Simulation summary

We ran r2SCAN+rVV10 on α-Ta5Si3 (I4/mcm) and found that its cohesive energy is 7.70 eV per atom.
Experimentally, URu2Si2 (I4/mmm) has a volume of 17.16 Å³/atom (diffraction). When URu2Si2 (I4/mmm) is calculated with r2SCANh, the volume is 17 Å³/atom.
In experiments on HgSe (F-43m), the volume is 28.15 Å³/atom (diffraction). When zinc-blende mercury selenide (F-43m) is calculated with vdW-DF2, the volume is 34 Å³/atom.
When BaSm2Ti4O12 (Pm) is calculated with BLYP, the lattice constant a is 12.431 Å, the lattice constant b is 7.712 Å, the lattice constant c is 23.425 Å and the cell angle β is 91.12 degrees.
Measurements on EuSe2 (I4/mcm) find a saturation moment per atom of 2.333 μB (tetragonal, single crystal, in a saturating field, 2 K, isothermal magnetisation). We ran GGA-PBEsol on europium diselenide (EuSe2) (I4/mcm) (remark: in its own antiferromagnetic order) and found that its magnetic moment is 0.0 μB/atom.
Experiment gives CsMnBr3 (P63/mmc) an ordered moment of 3.5 μB (CsNiCl3 type, for Mn, 4.5 K). We ran LAK on cesium manganese bromide (CsMnBr3) (P63/mmc) and found that its spin moment of Mn is 4.52 μB.
In the lab, SrClF (P4/nmm) shows a = 4.11 Å (E0_1 type). We ran PBE0 on matlockite-type strontium chlorofluoride and found that its lattice constant a is 4.136 Å and its lattice constant c is 7.001 Å.
We ran revPBE on tetraindium triselenide (In4Se3) (Pnnm) and found that its formation energy is -0.4 eV/atom.
Experimentally, FeSO4 (Pnma) has a volume of 11.81 Å³/atom (293 K, diffraction). When β-iron(II) sulfate is calculated with r2SCAN+U, the volume is 12 Å³/atom.
When GaP (F-43m) is measured, the bulk modulus is 89 GPa (cubic). We ran GGA-PBEsol on gallium phosphide (GaP) and found that its bulk modulus is 85 GPa.
We ran revTPSS on HfAu2 (I4/mmm) and found that its formation energy is -0.6 eV/atom.
When chalcopyrite cadmium tin arsenide is calculated with OFR2, the bulk modulus is 58 GPa.
Experimentally, FeI2 (P-3m1) has a formation enthalpy of -113 kJ/mol (298 K). We ran GGA-PBEsol on CdI2-type iron(II) iodide and found that its formation energy is 0.0 eV/atom.
Experiment gives CuCd(SeO3)2 (P21/c) a volume of 14.13 Å³/atom (293 K, diffraction). When CuCd(SeO3)2 (P21/c) is calculated with MS2, the volume is 14 Å³/atom.
When PdIn (Pm-3m) is measured, the formation enthalpy is -122.8 kJ/mol (powder, 320 K, liquid-tin solution calorimetry). When PdIn (Pm-3m) is calculated with LAK, the formation energy is -0.5 eV/atom.
As measured, TiPd3 (P63/mmc) has a = 5.48, c = 8.96 Å (D0_24). We ran GGA-PBEsol on D024 TiPd3 and found that its lattice constant a is 5.470 Å and its lattice constant c is 8.929 Å.
As measured, YPO4 (I41/amd) has a = 6.89, c = 6.04 Å (xenotime). When xenotime yttrium phosphate is calculated with LDA, the lattice constant a is 6.812 Å and the lattice constant c is 5.961 Å.
We ran GGA-PBEsol on Ce15B8N25 (R-3c) and found that its magnetic moment is 0.0 μB/atom.
As measured, ScN (Fm-3m) has a volume of 10.94 Å³/atom (diffraction). We ran vdW-DF2 on rock-salt ScN (Fm-3m) and found that its volume is 12 Å³/atom.
We ran B3LYP on LaSbS2Br2 (P21/c) (on the r2SCAN+rVV10 structure) (remark: it relaxed far from the starting structure) and found that its calculated least direct gap is 3.45 eV.
Measurements on ZnS2 (Pa-3) find a band gap of 2.7 eV. We ran mTASK on ZnS2 (Pa-3) (on the r2SCAN structure) and found that its calculated band gap is 2.6 eV.
In the lab, Ca(OH)2 (P-3m1) shows a volume of 10.96 Å³/atom (298 K, diffraction). When Ca(OH)2 (P-3m1) is calculated with revPBE+D3, the volume is 11 Å³/atom.
When LaTi2Al20 (Fd-3m) is calculated with vdW-DF2, the magnetic moment is 0.0 μB/atom.
As measured, LiBO2 (P21/c) has an optical gap of 7.56 eV (vacuum-UV transmission cutoff). We ran vdW-DF2 on α-lithium metaborate and found that its calculated band gap is 5.2 eV.